Task: estimate the DFT-PBEsol result for CrFeO3 in R32, no. 155 (remark: doubtful: it includes the strain energy of another functional's geometry).
Answer: E_f -1.63 eV per atom

Q: What does DFT-PBE give for rubidium auride (RbAu) in Pm-3m, no. 221 (+2.25% biaxial strain in (001), no Poisson relaxation)?
A: The average nearest-neighbour interatomic distance is 3.688 Å, the shortest Au nearest-neighbour distance is 3.688 Å and the first-shell Au bond distance (max.) is 3.688 Å.

Task: estimate the DFT-PBE result for Ta3NbCo8 in R3m (-1.5% biaxial strain in the (0001) plane).
Answer: a-axis lattice constant 4.680 Å, lattice constant c 23.54 Å, ρ_calc 12.35 g/cc, average nearest-neighbour interatomic distance 2.479 Å, shortest Nb nearest-neighbour distance 2.747 Å and first-shell Nb bond distance (max.) 2.908 Å

Q: What does revPBE give for AgLiO in P4/mmm, no. 123 (external pressure of 2.5 GPa) (remark: doubtful)?
A: The density of electronic states g(E) within roughly 0.2 eV on either side of the Fermi level is 0.085 states/eV per atom.

Q: What does DFT-PBEsol give for Zn3S2Se in P6_3mc, no. 186?
A: The E_f is -0.75 eV per atom.

Task: estimate the DFT-r2SCAN result for a 2D sheet of Pb2SSe (isotropic in-plane strain of +1%) (remark: doubtful).
Answer: E_vac − E_VBM 4.52 eV

Task: estimate the PBE+D3(BJ) result for BiSbGa2Te6 in Pm (-2.25% uniaxial strain along [010], other dimensions held).
Answer: density of electronic states g(E) within roughly 0.2 eV on either side of the Fermi level 0.369 states/eV per atom, strain energy 3.775 meV atom⁻¹ and longitudinal stress in uniaxial tension (+) or compression (−) -1.849 GPa

Q: What does WC give for Rb2CaH4 in I4/mmm, no. 139 (-3% biaxial strain in (110), no Poisson relaxation) (remark: without LO-TO splitting)?
A: The top zone-centre optical mode is 1236 cm⁻¹.

Q: What does MS2 give for AgIrCo2 in P4/mmm, no. 123?
A: The V/N is 13.4 Å^3/atom.

Task: estimate the MACE-MPA-0 (machine-learned potential) result for PtCo3SiGe3 in Pm.
Answer: V/N 13.7 Å^3/atom

Task: estimate the DFT-PBEsol result for La2RuAlO6 in P4/mmm (at 7.5 GPa).
Answer: density of electronic states g(E) within roughly 0.2 eV on either side of the Fermi level 0.343 states/eV per atom and degree of spin polarisation around EF -6.32 %

Task: estimate the r2SCAN+D3(BJ) result for TaPt2Se6 in C2/m, no. 12.
Answer: a-axis lattice constant 18.84 Å, cell length b 3.671 Å, lattice constant c 5.764 Å, ρ_calc 8.706 g/cc, average nearest-neighbour interatomic distance 2.525 Å and lattice angle β of the conventional cell 90.20 deg

Task: estimate the RPBE result for rock-salt rubidium fluoride in Fm-3m, no. 225.
Answer: electron band mass 0.51 mₑ

Q: What does PET-OMAD-S (machine-learned potential) give for chalcopyrite silver aluminum ditelluride?
A: The V/N is 30.0 Å^3/atom.
When AgAlTe2 (I-42d) is measured, the volume is 29.31 Å³/atom (diffraction).

Q: What does DFT-PBE give for Ge2SiC3 in Cm, no. 8 (remark: doubtful: it includes the strain energy of another functional's geometry)?
A: The E_f is 0.46 eV per atom.

Q: What does PBE+U give for SrTa2V2O11 in R-3m, no. 166?
A: The V/N is 15.6 Å^3/atom.

Q: What does SevenNet-l3i5 (machine-learned potential) give for Ba2CuSe3 in P-6, no. 174?
A: The lowest zone-center optical phonon frequency (negative if imaginary) is 18.14 cm⁻¹.

Task: estimate the LAK result for CoPtCu in P3m1, no. 156 (biaxial ε∥ = -1.6%, (0001) plane).
Answer: calculated band gap 0.00 eV

Task: estimate the DFT-PBEsol result for Mg2STe in P3m1, no. 156.
Answer: E_f -1.07 eV per atom

Q: What does rev-vdW-DF2 give for W2S3Se in P3m1, no. 156?
A: The E_f is -0.59 eV per atom.

Q: What does PET-OMAD-S (machine-learned potential) give for Na2MgGeO4 in C2/m, no. 12?
A: The V/N is 10.3 Å^3/atom.

Task: estimate the PBE0@PBE result for GeSiO4 in P2_1, no. 4 (uniaxial strain ∥ [001]: +0.8%).
Answer: calculated Eg (direct) 6.886 eV

Q: What does DFT-HSE06 give for YAl3N4 in Pm-3m (on the lattice of ScAl3N4)?
A: The calculated Eg (direct) is 2.986 eV.

Task: estimate the rigid-ion Morse (force field) result for SnGeO4 in Pmn21.
Answer: V/N 10.6 Å^3/atom

Q: What does DFT-PBEsol give for TiTa2 in Fd-3m, no. 227?
A: The ρ_calc is 12.29 g/cc, the average nearest-neighbour interatomic distance is 2.850 Å, the a-axis lattice constant is 7.622 Å and the average of the 16 shortest interatomic distances from the Ti site is 3.195 Å.

Task: estimate the optB88-vdW result for Rb3Cl2Br in P-3m1, no. 164.
Answer: bulk modulus K 21 GPa

Q: What does DFT-PBEsol give for a 2D sheet of VZrTiS6?
A: The density of electronic states g(E) within roughly 0.2 eV on either side of the Fermi level is 0.530 states/eV per atom, the degree of spin polarisation around EF is 92.48 % and the maximum site-projected spin moment is 0.917 Bohr magnetons.

Q: What does DFT-r2SCAN give for ZB indium monoarsenide (uniaxial strain ∥ [111]: -1%)?
A: The strain energy is 0.826 meV atom⁻¹ and the longitudinal stress in uniaxial tension (+) or compression (−) is -0.925 GPa.

Q: What does DFT (LDA) give for HCdOBr in P6_3mc, no. 186?
A: The V/N is 15.4 Å^3/atom.

Q: What does HSE06@PBE give for a sheet of W3S5Se (+0.75% uniaxial strain along a shortest lattice vector)?
A: The calculated Eg (direct) is 2.289 eV.

Q: What does PET-MAD-S 1.6+D3(BJ) (machine-learned potential) give for Ca3SSe2 in P-6m2 (P-6m2 order with 38% unlike pairs)?
A: The V/N is 24.9 Å^3/atom.

Q: What does DFT-PBE give for TaNbCN in P-6, no. 174 (uniaxial strain ∥ [0001]: -1%)?
A: The a-axis lattice constant is 5.292 Å, the lattice constant c is 5.866 Å, the ρ_calc is 10.50 g/cc, the average nearest-neighbour interatomic distance is 2.109 Å, the shortest C nearest-neighbour distance is 2.115 Å and the first-shell C bond distance (max.) is 2.171 Å.